Simulation summary

When the (100) face of yttrium rhodium germanide YRh$_2$Ge$_2$ [I4/mmm, No. 139] (thickness t = 4.1 Å) is calculated with r2SCAN meta-GGA, the work function is 4.41 eV.
We ran rVV10 on a sheet of CdCl2-type CoCl2 [R-3m] (3 layers) and found that its mean distance to the nearest neighbour is 2.455 Å, its height between the outermost atoms is 14.09 Å and its mean spacing of the layers is 5.701 Å.
We ran GGA-PBEsol on LaSbTe(100) surface [P4/nmm, No. 129] (thickness t = 8.8 Å) (remark: doubtful: it includes the strain energy of another functional's geometry) and found that its surface energy is 0.79 J/m2.
When Pt3Al [P4/mbm] is calculated with r2SCAN meta-GGA, the density of states within about 0.4 eV of the Fermi level is 0.514 states/eV per atom.
When Ga$_2$S$_2$Se(010) surface [Cc, No. 9] (thickness t = 6.6 Å) is calculated with GGA-PBEsol, the mean distance to the nearest neighbour is 2.295 Å, the distance between the film's outermost nuclei is 5.531 Å and the shortest distance between two atoms is 2.199 Å.
When ordered CdS$_{0.6}$Se$_{0.2}$Te$_{0.2}$(11$\bar{2}$0) surface [R3m, No. 160] (thickness t = 6.4 Å) is calculated with GGA-PBE, the electron affinity is 4.00 eV.
When rhombohedral chromium(III) selenide is calculated with revPBE, the density of states within about 0.4 eV of the Fermi level is 0.291 states/eV per atom, the spin polarisation near the Fermi level is 94.73 % and the largest spin moment on one atom is 3.225 μB. Experimentally, Cr2Se3 (R-3) has an ordered moment of 2.6 μB (for Cr, 6.5 K, quoted from the magnetic structure study of Adachi et al.).
When ordered Mg$_{0.5}$Zn$_{0.5}$Te [P3m1, No. 156] is calculated with HSE06@PBE, the calculated band gap is 2.14 eV.
We ran GGA-PBEsol on intermetallic CoNiAl$_2$ [P2$_1$, No. 4] and found that its lattice constant a is 4.572 Å, its lattice constant b is 4.567 Å, its lattice constant c is 4.577 Å, its density is 5.962 g/cm³, its mean distance to the nearest neighbour is 2.383 Å and its β of the conventional cell is 90.24 °.
We ran GGA-PBEsol on AlB$_2$N$_2$P(100) surface [Imm2, No. 44] (thickness t = 5.1 Å) and found that its calculated smallest direct gap is 0.859 eV.
When a 2D slab of 1T-titanium diselenide (3-layer slab) is calculated with PBE+D3(BJ), the work function is 5.36 eV.
When the hafnium zirconium titanium nitride HfZrTiN$_3$ [P3m1, No. 156] is calculated with GGA-PBE, the density of states within about 0.4 eV of the Fermi level is 0.353 states/eV per atom.
We ran PBE+D3 on SiCO$_4$(110) surface [C222$_1$, No. 20] (thickness t = 13.5 Å) (remark: doubtful: it includes the strain energy of another functional's geometry) and found that its surface energy is 0.22 J/m2.
We ran r2SCAN+rVV10 on ordered Ta$_{0.75}$Nb$_{0.25}$P [C2, No. 5] (remark: doubtful: it includes the strain energy of another functional's geometry) and found that its energy of mixing from NbP and TaP in the I41md structure is -1.637 meV/atom.
We ran MACE-MPA-0 (machine-learned potential) on a neutral niobium-on-zirconium antisite (Nb$_{Zr}$) in zirconium niobium carbide ZrNbC$_2$ [R$\bar{3}$m, No. 166] (28-atom supercell, referenced to the pure elements) and found that its defect formation energy is 0.75 eV.
We ran GGA-PBEsol on a 2D sheet of NbWTe2S2 and found that its work function is 4.96 eV.
When Cd2In3AlO8 [R-3m] is calculated with GGA-PBEsol, the mean electron mass is 0.19 m_e.
When CrNb$_2$CN$_2$ [Imm2, No. 44] is calculated with r2SCAN meta-GGA, the net moment is 0.39 μB/atom.
We ran GGA-PBEsol on ordered Zr$_{0.5}$Ti$_{0.5}$Si(010) surface [P2$_1$/m, No. 11] (thickness t = 3.7 Å) and found that its surface energy is 2.09 J/m2.
We ran GGA-PBEsol on hexagonal gallium phosphide(11$\bar{2}$0) surface (thickness t = 5.8 Å) (remark: doubtful: it includes the strain energy of another functional's geometry) and found that its surface energy is 0.82 J/m2. Experimentally, GaP (zinc-blende, F-43m) has a surface energy of 1.9 J/m² ((110) face).
When L10 NiFe(101) surface (thickness t = 12.3 Å) is calculated with GGA-PBE, the surface energy is 2.14 J/m2.
When a neutral W-on-Se antisite (site 4 of 4) in NbWMo2Se8 [P-6m2] (36-atom cell, from the pure elements) is calculated with MACE-MPA-0 (machine-learned potential) (remark: doubtful: it includes the strain energy of another functional's geometry), the defect formation energy is 4.54 eV.
We ran vdW-DF-C09 on a niobium substitutional on titanium (Nb$_{Ti}$) (site 2 of 2) in ordered Hf$_{0.25}$Ti$_{0.75}$O$_2$ [P$\bar{4}$m2, No. 115] (8.33% Nb substitution) (remark: doubtful) and found that its net spin moment of the cell is 0.316 μB and its largest spin moment on one atom is 0.061 μB.
When Si substituting for As (next to 4 Al) in GaAl2PAs2 [P3m1] (1 in 8) is calculated with GGA-PBEsol, the substitution energy is 1.99 eV.
We ran GGA-PBEsol on the (11-20) surface of SnCdTe2 [R-3m] (4.4 Å film) and found that its electron affinity is 4.15 eV.
When ordered Ta$_{0.5}$Nb$_{3.5}$CN [Pm, No. 6] is calculated with r2SCAN meta-GGA, the volume is 13.9 Å³/atom.
We ran PW91 on a slab model of the (110) surface of indium bismuthide (InBi) (ca. 10 Å thick, outermost bismuth exchanged for arsenic) and found that its electron affinity is 4.46 eV.
We ran PBE0@PBE on the (11-20) surface of ZnSiN2 [P3m1] (6.1 Å film) and found that its calculated smallest direct gap is 3.405 eV.
We ran vdW-DF-cx on Hf$_3$S$_5$Se [Cm, No. 8] and found that its hole mass (harmonic mean over directions) is 0.566 m_e.
We ran GGA-PBE on a cadmium substitutional on aluminum (Cd$_{Al}$) (6-fold site) in intermetallic Pt$_2$Al$_3$ [P$\bar{3}$m1, No. 164] (1-in-18 replacement) and found that its lattice constant a is 4.263 Å, its lattice constant c is 5.260 Å, its mean distance from the doped site to its 6 nearest neighbours is 2.728 Å and its change in volume per atom is 1.687 %.
When the (001) surface of MoCr2Si6 [C222] (12.9 Å film) is calculated with MACE-MPA-0 (machine-learned potential), the surface energy is 1.69 J/m2.
When a tin substitutional on antimony (Sn$_{Sb}$) in ordered In$_{0.5}$Al$_{0.5}$Sb [P$\bar{4}$m2, No. 115] (1-in-16 replacement) is calculated with r2SCAN meta-GGA, the lattice constant a is 4.493 Å, the lattice constant c is 6.386 Å, the mean distance from the doped site to its 4 nearest neighbours is 2.719 Å and the change in volume per atom is 0.042 %.